Calculated properties

WC+SOC predicts that Cs2Rb2AgAuP2 (C2) has a calculated band gap of 0.94 eV. r²SCAN predicts that the (11-20) surface plane of GaNiMgSr (R3m, #160) (8.5 Å thick layer) has a calculated band gap of 0.00 eV. HSE predicts that the (001) surface plane of barium triselenide (BaSe3) (Cmcm, #63) (14.6 Å thick layer) has a calculated band gap of 1.38 eV. In the lab, bulk BaSe3 (P-421m) shows a band gap of 1.6 eV (powder, optical absorption edge). GGA-PBEsol predicts that the (110) surface plane of GaCoRuZr (F-43m, #216) (8.6 Å thick layer) has a calculated band gap of 0.00 eV.